Calculations on Al2GaN3 (I-4m2, #119) with GW (G0W0 from PBEsol) yield a theoretical band gap of 4.59 eV. When Al2GaN3 (alloy, P63mc) is measured, the band gap is 4.87 eV (film, optical transmittance and reflectance).
With LDA, we obtain for CaLaRh2 (P4/mmm, #123) a theoretical band gap of 0.00 eV.
With r²SCAN+rVV10, we obtain for Cd4HgSe5 (I-4m2, #119) a theoretical band gap of 0.59 eV.
Calculations on HgSeTeZn (P3m1, #156) with B1WC yield a theoretical band gap of 0.33 eV.
Calculations on GeMg3P4Rb2 (C222, #21) with HSE06 yield a theoretical band gap of 1.66 eV.
With PBEsol+U, we obtain for BaNi3 (R-3m, #166) a theoretical band gap of 0.00 eV.
With PBEsol, we obtain for Ag2CdS2Te2Ti (Fmm2, #42) a theoretical band gap of 0.00 eV.
Calculations on CdI6Pb2 (P-31m, #162) with HSE06+D3 yield a theoretical band gap of 3.17 eV.